{"formula": "RbKZn2P2", "sg": "P-3m1, #164", "case": "(11-20) face, 10.1-Å-thick slab", "xc": "r²SCAN+rVV10", "ionisation energy [eV]": 3.89}
{"formula": "MnCo3Al2", "sg": "P-3m1, #164", "case": "point defect Si_Al (site 3 of 3), 1 in every 12 substituted", "xc": "PBEsol", "density of electronic states g(E) within roughly 0.4 eV on either side of the Fermi level [states/eV per atom]": 0.559, "spin polarization near the Fermi level [%]": 58.55, "total spin magnetic moment of the cell [μB]": 25.33, "largest local magnetic moment (spin contribution) [μB]": 2.728}
{"formula": "SiAsS", "sg": "P-1", "xc": "MACE-MPA-0+D3(BJ) (machine-learned potential)", "Hill shear modulus [GPa]": 10.60, "Young's modulus E in the Hill approximation [GPa]": 26.83, "Poisson's ratio ν_H in the Hill approximation": 0.266}
{"formula": "Sc3BiTe2", "sg": "Immm, #71", "case": "(001) face, 6.2-Å-thick slab", "xc": "r²SCAN", "vacuum work function [eV]": 3.09}
{"formula": "Y2Hf2N3", "sg": "C2/m, #12", "case": "(001) face, 5.5-Å-thick slab", "xc": "LDA", "vacuum work function [eV]": 3.19}
{"formula": "Hf2WCr3", "sg": "R-3m, #166", "xc": "HSE06", "density of electronic states g(E) within roughly 0.4 eV on either side of the Fermi level [states/eV per atom]": 0.437}
{"formula": "Pd3AsSe", "sg": "C2/m, #12", "xc": "PBEsol", "atomic volume [Å³ per atom]": 17.4}
{"formula": "NbMoB2", "sg": "Amm2, #38", "case": "vanadium incorporated on the Nb sublattice, 1 in every 7 substituted", "xc": "PBEsol", "density of electronic states g(E) within roughly 0.4 eV on either side of the Fermi level [states/eV per atom]": 0.387}
{"formula": "In2Ga2P3As", "sg": "Amm2, #38", "case": "neutral point defect O_i, 32-atom cell, chemical potentials of the pure elements", "xc": "r²SCAN", "E_form [eV]": -1.51}
{"formula": "Mg3Sc3Rh2", "sg": "P-62m", "case": "Hf substituting for Sc, 1 in 9", "xc": "AM05", "density of electronic states g(E) within roughly 0.4 eV on either side of the Fermi level [states/eV per atom]": 0.735}
{"formula": "WTi2VC4", "sg": "C2/m, #12", "case": "(010) face, 7.5-Å-thick slab", "xc": "PBEsol", "vacuum work function [eV]": 4.11}
{"formula": "Hf2SiGeO8", "sg": "I-4m2, #119", "xc": "HSE06", "Hill shear modulus [GPa]": 106.8, "Young's modulus E in the Hill approximation [GPa]": 278.0, "second-order elastic constant C11 [GPa]": 424.8, "second-order elastic constant C12 [GPa]": 81.32, "second-order elastic constant C13 [GPa]": 154.2, "second-order elastic constant C33 [GPa]": 493.4}
{"formula": "Li2ZnSnS4", "sg": "Pc, #7", "case": "point defect Na_Li (site 1 of 2), 1 in every 8 substituted", "observed": "undoped Li2ZnSnS4 (Pc): band gap 2.87 eV (powder, diffuse reflectance)", "xc": "HISS", "calculated widest band gap in the vicinity of the Fermi level [eV]": 4.030, "calculated occupied-unoccupied gap [eV]": 4.030}
{"formula": "Ti2TaGe6", "sg": "C222, #21", "xc": "HSE03", "atomic volume [Å³ per atom]": 15.7}
{"formula": "HfIn7Bi8", "sg": "C2, #5", "case": "dopants on mutually distant sites", "xc": "r²SCAN-L", "density of electronic states g(E) within roughly 0.4 eV on either side of the Fermi level [states/eV per atom]": 0.475}
{"formula": "ZrTi4Fe5", "sg": "P4/mmm, #123", "xc": "EAM (force field)", "second-order elastic constant C44 [GPa]": 90.46, "Poisson's ratio ν_H in the Hill approximation": 0.328, "longitudinal wave speed c_L in a polycrystal [km s⁻¹]": 5.711, "transverse wave speed c_T in a polycrystalline solid [km s⁻¹]": 2.888, "Debye temperature (elastic) [K]": 396.5}
{"formula": "CaScZnGa", "sg": "F-43m, #216", "case": "(110) face, 12.2-Å-thick slab", "xc": "r²SCAN", "E_surf [J m⁻²]": 0.91}
{"formula": "TiMnO4", "sg": "P21/c, #14", "case": "neutral point defect V_Mn, calculated in a cell of 36 atoms", "xc": "DD-RSH-CAM", "calculated occupied-unoccupied gap [eV]": 0.563, "total spin magnetic moment of the cell [μB]": 1, "largest local magnetic moment (spin contribution) [μB]": 2.877}
{"formula": "In2Ga2S3Se", "case": "free-standing 2D crystal", "xc": "PBEsol", "calculated electronic band gap [eV]": 1.98}
{"formula": "BaIr2", "sg": "P4332, #212", "case": "point defect Cu_Ir, 1 in every 16 substituted", "xc": "HSE06", "substitution energy E_sub [eV]": 1.23}
{"formula": "NiSi2", "sg": "Fm-3m", "case": "Hf substituting for Ni, 1 in 8", "xc": "PBEsol", "density of electronic states g(E) within roughly 0.4 eV on either side of the Fermi level [states/eV per atom]": 0.376}
{"formula": "NbTi3O8", "sg": "Pmm2, #25", "case": "neutral point defect Ti_i, 24-atom cell, chemical potentials of the pure elements", "xc": "PET-MAD-S 1.6 (machine-learned potential)", "E_form [eV]": 1.30}
{"formula": "MgBi2O6", "sg": "P42/mnm, #136", "case": "point defect As_Bi, As doping level: 12.5%", "xc": "r²SCAN", "lattice constant a [angstrom]": 4.799, "lattice constant c [angstrom]": 9.614, "average bond length at the dopant site (6 nearest neighbors) [angstrom]": 1.884, "lattice volume change on a per-atom basis [%]": -3.258}
{"formula": "Ti2TaRu6Al3", "sg": "P-3m1, #164", "case": "(10-10) face, 3.7-Å-thick slab", "xc": "r²SCAN", "calculated electronic band gap [eV]": 0.00}
{"formula": "hexagonal LiO", "sg": "P63/mmc", "case": "Bi substituting for Li (site 2 of 2), 1 in 16", "xc": "r²SCAN", "remark": "doubtful", "substitution energy E_sub [eV]": 0.77}
{"formula": "AtCl3", "sg": "Cmc21", "xc": "r²SCAN+D3(BJ)", "remark": "doubtful: it relaxed to a cell whose proportions differ from the given one's by over 8%", "B_0 [GPa]": 12}
{"formula": "Ba2Ag2S2Se", "sg": "C2/m, #12", "case": "(001) face, 5.9-Å-thick slab", "xc": "PBEsol", "E_surf [J m⁻²]": 0.31}
{"formula": "Sc3Si5", "sg": "P1, #1", "case": "neutral point defect V_Si (3-fold site), 32-atom supercell, Si-rich conditions", "xc": "r²SCAN", "E_form [eV]": 1.32}
{"formula": "UAs2", "sg": "P4/nmm", "case": "(100) surface, 3.9 Å film", "xc": "PBEsol", "ionisation energy [eV]": 5.33}
{"formula": "NbRu3Ge2", "sg": "P4/mmm, #123", "case": "(101) face, 8.6-Å-thick slab", "xc": "r²SCAN", "vacuum work function [eV]": 4.39}
{"formula": "ScTaC2", "sg": "Pmmn, #59", "case": "neutral point defect V_Ta, 32-atom cell, chemical potentials of the pure elements", "xc": "PBEsol", "E_form [eV]": 9.54}
{"formula": "MoCo2Al", "sg": "Fm-3m, #225", "xc": "PET-OMat-S (machine-learned potential)", "atomic volume [Å³ per atom]": 12.7}